First-principles data

Al2In3Y2N7 in R3m by PBEsol => density 6.738 g/cm³, mean distance to the nearest neighbour 2.262 Å, lattice constant a 3.243 Å, lattice constant c 54.73 Å, mean distance from the In site to its 6 nearest neighbours 2.317 Å
InBiN2 in P4/mmm by PBE => density 9.543 g/cm³, mean distance to the nearest neighbour 2.474 Å, lattice constant a 3.517 Å, lattice constant c 4.948 Å, mean distance from the Bi site to its 6 nearest neighbours 2.483 Å
ReHfSe4 in P2/m by PBE+D3(BJ) => density 9.026 g/cm³, mean distance to the nearest neighbour 2.569 Å, lattice constant a 5.941 Å, lattice constant b 3.457 Å, lattice constant c 6.096 Å, β of the conventional cell 90.50 °
Pb3Si3N8 in P-6 by PBEsol => density 7.072 g/cm³, mean distance to the nearest neighbour 1.853 Å, lattice constant a 8.339 Å, lattice constant c 3.189 Å, mean distance from the Pb site to its 4 nearest neighbours 2.139 Å
Ni4N in P-43m, +2% biaxial strain in the (001) plane by PBEsol => density 8.011 g/cm³, mean distance to the nearest neighbour 1.734 Å, shortest distance from Ni to its first shell of neighbours 1.734 Å, longest distance from Ni to its first shell of neighbours 1.734 Å, strain normal to the (001) plane -3.848 %
PtFe2Co in P4/mmm by PBEsol (remark: not the ground state) => density 12.66 g/cm³, mean distance to the nearest neighbour 2.556 Å, lattice constant a 3.672 Å, lattice constant c 3.558 Å, mean distance from the Co site to its 12 nearest neighbours 2.570 Å
PtIrSi in F-43m by PBEsol => density 15.51 g/cm³, mean distance to the nearest neighbour 2.436 Å, lattice constant a 5.625 Å, mean distance from the Ir site to its 4 nearest neighbours 2.436 Å
TaSbSe5 in I4mm by PBE => density 3.522 g/cm³, mean distance to the nearest neighbour 2.510 Å, lattice constant a 6.609 Å, lattice constant c 15.06 Å, mean distance from the Se site to its 2 nearest neighbours 2.663 Å
1T-HfSe2 in P-3m1 by PBE+D3(BJ) => density 7.691 g/cm³, mean distance to the nearest neighbour 2.666 Å, lattice constant a 3.714 Å, lattice constant c 6.082 Å, mean distance from the Hf site to its 6 nearest neighbours 2.666 Å; vs experimental value: density = 7.46 g/cm³, a = 3.748, c = 6.159 Å (octahedral coordination)
Zr3AlC2 MAX phase in P63/mmc by r²SCAN => density 5.616 g/cm³, mean distance to the nearest neighbour 2.417 Å, lattice constant a 3.336 Å, lattice constant c 19.92 Å, mean distance from the Zr site to its first shell of neighbours 2.326 Å; vs experimental value: density = 5.77 g/cm³ (theoretical density from lattice parameters), a = 3.333, c = 19.951 Å (XRD)
IrMgSr2O6 in Fm-3m, -1.2% biaxial strain in the (001) plane by PBE (remark: not the ground state) => density 6.545 g/cm³, mean distance to the nearest neighbour 2.106 Å, shortest distance from Ir to its first shell of neighbours 1.922 Å, longest distance from Ir to its first shell of neighbours 1.944 Å, strain normal to the (001) plane 0.860 %
PdS in Fm-3m by PBE => density 7.131 g/cm³, mean distance to the nearest neighbour 2.526 Å, lattice constant a 5.053 Å, shortest distance from Pd to another atom 2.526 Å; vs experimental value: PdS (P42/m): density = 6.7 g/cm³ (300 K)
Ni in Im-3m by PBE => density 8.881 g/cm³, mean distance to the nearest neighbour 2.425 Å, lattice constant a 2.800 Å, shortest distance from Ni to another atom 2.425 Å; vs experimental value: Ni (bcc, Im-3m): a = 2.82 Å (film, for GaAs(001), epitaxial on GaAs(001), grown at 170 K); Ni (cubic, Fm-3m): density = 8.9 g/cm³ (293 K)
In2AlP2As in I-4m2 by PBEsol => density 4.457 g/cm³, mean distance to the nearest neighbour 2.484 Å, lattice constant a 4.105 Å, lattice constant c 17.40 Å, mean distance from the In site to its 4 nearest neighbours 2.571 Å
In3PAsSb in Cm by PBE => density 5.184 g/cm³, mean distance to the nearest neighbour 2.648 Å, lattice constant a 14.66 Å, lattice constant b 4.419 Å, lattice constant c 6.252 Å, β of the conventional cell 115.2 °
ordered Ge2.5Si0.5N4 in F-43m, +0.5% uniaxial strain along [001] by PBE => density 5.995 g/cm³, mean distance to the nearest neighbour 1.900 Å, shortest distance from Si to its first shell of neighbours 1.830 Å, longest distance from Si to its first shell of neighbours 1.830 Å, mean transverse strain -0.141 %
GaAlPBi in P1 by PBE => density 5.264 g/cm³, mean distance to the nearest neighbour 2.497 Å, lattice constant a 8.420 Å, lattice constant b 8.424 Å, lattice constant c 8.437 Å
VC in P-6m2 by PBEsol => density 5.741 g/cm³, mean distance to the nearest neighbour 2.098 Å, lattice constant a 2.812 Å, lattice constant c 2.659 Å, mean distance from the V site to its 6 nearest neighbours 2.098 Å; vs experimental value: VC (Fm-3m): density = 5700 kg/m³, or 5.7 g/cm³
Co3Pd4Sn4 in P3m1 by PBEsol => density 10.31 g/cm³, mean distance to the nearest neighbour 2.579 Å, lattice constant a 4.316 Å, lattice constant c 10.75 Å, mean distance from the Pd site to its first shell of neighbours 2.813 Å
NbAlO4 in P-421m by PBEsol => density 4.824 g/cm³, mean distance to the nearest neighbour 1.883 Å, lattice constant a 4.699 Å, lattice constant c 5.733 Å, mean distance from the Nb site to its 6 nearest neighbours 1.975 Å
PtLi in Pm-3m by PBE => density 13.08 g/cm³, mean distance to the nearest neighbour 2.554 Å, lattice constant a 2.949 Å, mean distance from the Pt site to its 8 nearest neighbours 2.554 Å
MgNaP in P63mc by PBEsol => density 1.765 g/cm³, mean distance to the nearest neighbour 2.641 Å, lattice constant a 4.283 Å, lattice constant c 9.268 Å, mean distance from the Mg site to its 3 nearest neighbours 2.501 Å
YInAs4Al2N8 in Cm by PBE => density 4.921 g/cm³, mean distance to the nearest neighbour 1.936 Å, lattice constant a 14.03 Å, lattice constant b 7.479 Å, lattice constant c 4.388 Å, β of the conventional cell 101.0 °
rutile GeO2 in P42/mnm, started as Pnnm by PBE => density 6.010 g/cm³, mean distance to the nearest neighbour 1.892 Å, lattice constant a 4.470 Å, lattice constant c 2.894 Å, shortest distance from Ge to another atom 1.892 Å; vs experimental value: density = 6.239 g/cm³ (tetragonal, 298 K), a = 4.395, c = 2.86 Å (X-ray diffraction)
PtCo2Mn3Ge6 in Cmmm by PBEsol => density 8.643 g/cm³, mean distance to the nearest neighbour 2.458 Å, lattice constant a 5.074 Å, lattice constant b 8.727 Å, lattice constant c 7.928 Å, mean distance from the Pt site to its 10 nearest neighbours 2.532 Å
CuGe2Sn3O6 in P4mm by rev-vdW-DF2 => density 5.669 g/cm³, mean distance to the nearest neighbour 2.118 Å, lattice constant a 3.769 Å, lattice constant c 13.63 Å, mean distance from the Cu site to its 4 nearest neighbours 1.927 Å
SnMgP2 in R3m by r²SCAN => density 3.397 g/cm³, mean distance to the nearest neighbour 2.483 Å, lattice constant a 4.134 Å, lattice constant c 20.31 Å, mean distance from the P site to its 4 nearest neighbours 2.540 Å
ordered Ga0.75In0.25N in C2/m by PBE => density 7.219 g/cm³, mean distance to the nearest neighbour 2.106 Å, lattice constant a 10.29 Å, lattice constant b 3.071 Å, lattice constant c 5.596 Å, β of the conventional cell 98.55 °
cubic TiS2 in Fd-3m, +0.75% biaxial strain in the (001) plane by PBEsol => density 3.320 g/cm³, mean distance to the nearest neighbour 2.405 Å, shortest distance from Ti to its first shell of neighbours 2.405 Å, longest distance from Ti to its first shell of neighbours 2.412 Å, strain normal to the (001) plane -0.701 %; vs experimental value: unstrained TiS2 (P-3m1): density = 3.22 g/cm³ (approximate)
ordered Lu2CTe0.5Se0.5 in R3m by PBEsol => density 7.921 g/cm³, mean distance to the nearest neighbour 2.368 Å, lattice constant a 3.926 Å, lattice constant c 87.66 Å, mean distance from the Lu site to its first shell of neighbours 2.304 Å
ZrSi3O8 in C222 by PBE => density 4.110 g/cm³, mean distance to the nearest neighbour 1.818 Å, lattice constant a 5.156 Å, lattice constant b 9.163 Å, lattice constant c 5.191 Å, mean distance from the Si site to its 6 nearest neighbours 1.830 Å
ZnGeN2 in P-6m2 by PBE+D3(BJ) => density 5.332 g/cm³, mean distance to the nearest neighbour 1.879 Å, lattice constant a 3.254 Å, lattice constant c 5.638 Å, mean distance from the Ge site to its 3 nearest neighbours 1.879 Å